Computed values

## ZrAuGa [F-43m, #216]
PBEsol results
remark: without LO-TO splitting
ω_max(Γ): 197 cm-1

## scandium vanadate (ScVO4) [C2/m, #12]
PBEsol results
E_form: -2.88 eV/atom

## VRuCo2 [P4/mmm, #123]
r2SCAN results
a-axis length: 3.562 Å
unit cell dimension c: 3.632 Å
volumetric mass density: 9.724 g cm⁻³
mean NN distance: 2.519 Å

## SiTe2 [Fd-3m]
mBEEF results
remark: doubtful
electronic density of states near the Fermi level (within about 0.4 eV): 0.458 states/eV per atom

## TaVSn [Imma]
PBEsol results
minimum optical phonon frequency ω_min at the Γ point (imaginary modes negative): 30.27 cm-1
electron-phonon interaction constant lambda: 0.622
mean free path of electrons at 300 K: 2.292 nm

## H2CdO2 [Cm, #8], biaxial ε∥ = +2%, (001) plane
r2SCAN results
mean atomic volume: 10.1 Å^3/atom
measured: unstrained H2CdO2 (Cm): volume = 9.85 Å³/atom (diffraction)

## HgIn4As4Te [R3m, #160]
r2SCAN results
E_form: -0.34 eV/atom

## In6As2PSb3 [C2/m, #12]
HISS results
electronic density of states near the Fermi level (within about 0.4 eV): 0.372 states/eV per atom
In2AsSb–In2PSb mixing energy (R-3m endmembers as reference): 0.719 meV atom⁻¹

## Ti2PtNiGe2 [R3m, #160]
SCAN+rVV10 results
calculated band-gap energy: 0.97 eV

## NaAuGeSe2 [P2/c]
PBEsol results
mean atomic volume: 24.4 Å^3/atom

## rhombohedral Al4C3 [R-3m], +3% uniaxial strain along [11-20], other dimensions held
GW (G0W0 from HSE06) results
calculated band-gap energy: 1.95 eV
measured: unstrained Al4C3 (R-3m): band gap = 2.3 eV (single crystal, optical absorption)

## TaSnS2Se2 [C2/m, #12]
rVV10 results
mean atomic volume: 23.1 Å^3/atom